First-principles data

PBEsol run on Ti₃Co₂PdGe₃ (Amm2, orthorhombic) finished: density of states within about 0.4 eV of the Fermi level = 0.813 states/eV per atom, spin polarisation near the Fermi level = -0.47 %, largest spin moment on one atom = 0.221 μB, energy of mixing from TiPdGe and TiCoGe in the P31m structure = 13.81 meV/atom
optB86b-vdW run on lithium gallium ditelluride (LiGaTe₂) (R3m, rhombohedral) (remark: doubtful: it includes the strain energy of another functional's geometry) finished: formation energy = -0.51 eV/atom
r2SCAN+rVV10 run on TiMoS4 (P-6m2), Sc substituting for Ti, 1 in 4 finished: density of states within about 0.4 eV of the Fermi level = 0.160 states/eV per atom
LDA run on beta-trisilicon tetranitride(0001) surface, 4.4 Å film finished: electron affinity = 4.91 eV [measured: Si3N4 (amorphous): electron affinity = 2.1 eV]
PBEsol run on CdZnSn₂O₆ (R3, rhombohedral) finished: lattice constant a = 5.409 Å, lattice constant c = 14.39 Å
SevenNet-0 (machine-learned potential) run on palladium (Pd) (Fd-3m, cubic) finished: volume = 15.8 Å³/atom [measured: Pd (Fm-3m): volume = 14.71 Å³/atom (diffraction)]
PBE run on GeSi₄ (Cm, monoclinic), Sb_Si (site 1 of 8), 1 in 24 finished: lattice constant a = 6.832 Å, lattice constant b = 3.932 Å, lattice constant c = 16.14 Å, mean distance from the doped site to its 4 nearest neighbours = 2.605 Å, change in volume per atom = 1.655 %
MACE-MPA-0+D3(BJ) (machine-learned potential) run on NaMo₃Se₃(0001) surface (P6₃/m, hexagonal), 6.7 Å film finished: surface energy = 1.23 J/m2
PBE run on NaGaSe₂ (I4/mcm, tetragonal) finished: volume = 23.9 Å³/atom
PBE run on SnSi₇ (Pm, monoclinic), neutral Si_Sn, under -1% of biaxial strain in the (001) plane ({10-10} on the underlying hexagonal axes), 32-atom cell finished: theoretical gap between filled and empty levels = 0.173 eV
MEAM (force field) run on PdNi2 (P-3m1), (11-20) surface, 4.0 Å film finished: surface energy = 1.70 J/m2
PBEsol run on WMoSe4, sheet finished: ionization potential = 5.25 eV